{"formula": "Sc2ClF5", "sg": "C2/m", "xc": "r²SCAN+rVV10", "enthalpy of formation [eV/atom]": -3.9}
{"formula": "tetragonal F7 K1 Ti2", "sg": "I4/mmm, tetragonal", "xc": "r²SCAN+U", "enthalpy of formation [eV/atom]": -3.5}
{"formula": "2H-AgFeO2", "sg": "P63/mmc", "xc": "r²SCAN+U", "enthalpy of formation [eV/atom]": -1.2}
{"formula": "tetragonal Lu1 Na1 O8 Re1 Ta1", "sg": "I-4, tetragonal", "xc": "r²SCAN", "enthalpy of formation [eV/atom]": -2.6}
{"formula": "orthorhombic ordered Cs0.25K0.75Sn", "sg": "Cmcm, orthorhombic", "xc": "r²SCAN", "enthalpy of formation [eV/atom]": -0.3}
{"formula": "orthorhombic Al3 Cu1 Sc2", "sg": "Cmcm, orthorhombic", "xc": "r²SCAN", "enthalpy of formation [eV/atom]": -0.5}
{"formula": "AgNdSe2", "sg": "P-421m", "xc": "r²SCAN+rVV10", "enthalpy of formation [eV/atom]": -1.4}
{"formula": "Na2Sn2O3", "sg": "I213", "xc": "r²SCAN+rVV10", "enthalpy of formation [eV/atom]": -1.6}
{"formula": "orthorhombic Ge1 Te1", "sg": "Pnma, orthorhombic", "xc": "r²SCAN+D4", "enthalpy of formation [eV/atom]": 0.0, "lab value": "Ge1 Te1 (R3m): formation enthalpy -49.5 kJ/mol (powder, 298 K)"}
{"formula": "hexagonal H6 Pt1 Th1", "sg": "P-6, hexagonal", "xc": "r²SCAN", "enthalpy of formation [eV/atom]": -0.3}
{"formula": "monoclinic Fe1 Mg1 Na2 O4", "sg": "P2/c, monoclinic", "xc": "r²SCAN+U", "enthalpy of formation [eV/atom]": -2.0}
{"formula": "tetragonal Co3 Cs3 Fe1 O8", "sg": "P-4, tetragonal", "xc": "r²SCAN+U", "enthalpy of formation [eV/atom]": -1.4}